MACE-MPA-0 (machine-learned potential) run on tetragonal GaAl₄ in I4/m (remark: without LO-TO splitting) finished: highest Γ-point phonon frequency = 236 cm-1
DFT (r2SCAN) run on tetragonal Zn₅S₂Te₃ in I-4m2 (remark: without LO-TO splitting) finished: highest Γ-point phonon frequency = 285 cm-1
HSEsol run on MgLaCu2Al in I-4m2 (remark: without LO-TO splitting) finished: highest Γ-point phonon frequency = 292 cm-1
LC-ωPBE run on rhombohedral InCa₂IO₆ in R3 (remark: without LO-TO splitting) finished: highest Γ-point phonon frequency = 775 cm-1
DFT-PBEsol run on orthorhombic TlPS₃ in Immm (remark: without LO-TO splitting) finished: highest Γ-point phonon frequency = 629 cm-1
DFT (r2SCAN) run on Sr3Sc2O5S in P4/mmm, +2.25% biaxial strain in the (001) plane (remark: without LO-TO splitting) finished: highest Γ-point phonon frequency = 746 cm-1
BEEF-vdW run on tetragonal LiNa₃Se₂ in P-4m2 (remark: doubtful: the result may have an error that comes from the set-up or the analysis; without LO-TO splitting) finished: highest Γ-point phonon frequency = 192 cm-1
DFT-PBEsol run on spinel Ga₂ZnO₄ in Fd-3m, uniaxial [110] strain of +1.5% (remark: without LO-TO splitting) finished: highest Γ-point phonon frequency = 677 cm-1 [observed: unstrained Ga2ZnO4 (Fd-3m): highest zone-centre phonon = 706 cm⁻¹ (powder, Raman)]